Calculated properties

Crystal	Symmetry	Case	Functional	Volume [Å³/atom]	experiment
Sc6Zr2O	C2/m	-	r²SCAN	21.4	-
MoScO4	P-1	NM calculation	r²SCAN	11.5	-
SnCoLa4	C2/m	-	r²SCAN	30.0	-
VCaF5	C2/c	-	r²SCAN	14.4	-
CuNiZr2	P2_1/m	-	r²SCAN	17.0	-
Sc4Sr3O9	R3	-	r²SCAN	13.7	-
La3TeS2	P-3m1	-	r²SCAN+rVV10	27.9	-
BiBO3	P2_1/c	-	r²SCAN	13.1	volume 13.07 Å³/atom (diffraction)
AuIr3	R-3m	-	r²SCAN	15.0	-
Zr3GeO8	I-42m	-	r²SCAN	11.0	volume 10.91 Å³/atom (diffraction)
Ge4Te3Se	R3m	-	r²SCAN+rVV10	26.4	-
La11Cu4In9	Cmmm	-	r²SCAN+rVV10	27.3	-